Computed values

Within optPBE-vdW, Ba2Sr3Ca4 (C2/m, #12) is found to have a density of states within about 0.4 eV of the Fermi level of 1.472 states/eV per atom.
Pb_Co in cubic Laves phase TiCo2 (1 in 16) was studied in r²SCAN+rVV10, where its spin polarisation near the Fermi level equals -31.06 %, its net spin moment of the cell equals 13.97 μB and its largest spin moment on one atom equals 1.530 μB.
Within DFT (r2SCAN), Sr_Ca (q = 0) (next to 4 Ba, 6 Ca and 2 Sr) in Ba3Sr3Ca8 (P-1, #2) (28-atom cell) is found to have a mean outward shift of the defect site's first shell of neighbours of 0.045 Å and a largest shift of a host atom of 0.066 Å.
Within MACE-MPA-0 (machine-learned potential), Zn_Cu in NbCuAl2 (P4/mmm, #123) (1 in 8) is found to have a substitution energy of 0.12 eV.
ordered Cs0.5Rb1.5Li2SiO4 (P1, #1) was studied in hybrid DFT (HSE06), where its calculated band gap equals 5.80 eV.
Within r²SCAN+D3(BJ), ordered InSe0.5S0.5 (P63mc, #186) is found to have an energy of formation of -0.71 eV/atom.
TaNb2Mo2W (C2/m, #12) was studied in DFT (r2SCAN), where its density of states within about 0.4 eV of the Fermi level equals 0.704 states/eV per atom and its energy of mixing from TaNb2Mo3 and TaNb2W3 in the P2/m structure equals -0.701 meV/atom.
Co7Ge3 (C2/m, #12) was studied in hybrid DFT (HSE06), where its density of states within about 0.2 eV of the Fermi level equals 0.213 states/eV per atom, its spin polarisation near the Fermi level equals 7.57 % and its largest spin moment on one atom equals 1.796 μB.
Li2CdSiSe3Te (Cm, #8) was studied in DFT (PBEsol), where its lattice constant a equals 8.323 Å, its lattice constant b equals 8.154 Å, its lattice constant c equals 7.108 Å, its density equals 4.329 g/cm³, its mean distance to the nearest neighbour equals 2.416 Å and its mean distance from Se to its 4 nearest neighbours equals 2.496 Å.
Within DFT-LDA, a nanosheet of InGa5Te4S2 (Cm, #8) (2 layers) is found to have a calculated band gap of 1.16 eV.
Within DFT (PBEsol), Ba_Rb in ordered Cs1.5Rb0.5CuAs (Pm, #6) (1 in 4) is found to have a substitution energy of -0.07 eV.
In the lab, bulk SiO2 (P42/mnm) shows an optical gap of 8.75 eV (single crystal, 290 K, optical absorption threshold). The (101) surface plane of low cristobalite (SiO2) (12.3 Å film) was studied in hybrid DFT (HSE06), where its calculated smallest direct gap equals 7.334 eV.
P_S in Mg2OS (Pmmn, #59) (1 in 8) was studied in hybrid DFT (HSE06), where its calculated widest gap near the Fermi level equals 2.445 eV, its calculated gap between filled and empty levels equals 1.246 eV, its net spin moment of the cell equals 1 μB and its largest spin moment on one atom equals 0.444 μB.
Within DFT (r2SCAN), V_Al (q = 0) (site 2 of 2) in BaPtAl2 (R3m, #160) (32-atom cell) is found to have a density of states within about 0.4 eV of the Fermi level of 0.612 states/eV per atom.
Sc3GeTe2 (Fddd, #70) was studied in SevenNet-l3i5 (machine-learned potential), where its bulk modulus equals 65 GPa.
Ga2Al2N3P(11-20) surface (R3m, #160) (8.2 Å film) was studied in hybrid DFT (HSE06), where its calculated smallest direct gap equals 1.474 eV.
Within DFT (PBEsol), V_Se (q = 0) in PtBi2Se (R-3m, #166) (28-atom cell, from the pure elements) is found to have a defect formation energy of 0.98 eV.
Within DFT (PBEsol), the (101) surface of Zr3Mn2Zn (P4/mmm) (6.0 Å film) is found to have a mean distance to the nearest neighbour of 2.652 Å, a distance between the film's outermost nuclei of 4.998 Å and a shortest distance between two atoms of 2.537 Å.
Within DFT (r2SCAN), V_Cu (q = 0) (12-fold site) in Cu2Si (P-62m, #189) (27-atom cell) is found to have a mean outward shift of the defect site's first shell of neighbours of -0.030 Å and a largest shift of a host atom of 0.088 Å.
Mg_In (q = 0) in Mg3Pd4In2 (P-3m1, #164) (36-atom cell) was studied in DFT (PBEsol), where its density of states within about 0.4 eV of the Fermi level equals 0.372 states/eV per atom.
SnSc2Te4 (F222, #22) was studied in optB88-vdW, where its calculated band gap equals 0.31 eV.
Rb_Sr in SrCuP (P-6m2, #187) (1 in 8) was studied in DFT (r2SCAN), where its density of states within about 0.4 eV of the Fermi level equals 0.162 states/eV per atom.
Within hybrid DFT (HSE06), RbSrSb(100) surface (P4/nmm, #129) (14.0 Å film) is found to have a calculated smallest direct gap of 1.370 eV.
A (110) thin film of CaY2Ru (about 10 Å thick (on the ordered crystal's own axes), with Sr for the outermost Ca) was studied in rev-vdW-DF2, where its density of states within about 0.2 eV of the Fermi level equals 0.995 states/eV per atom.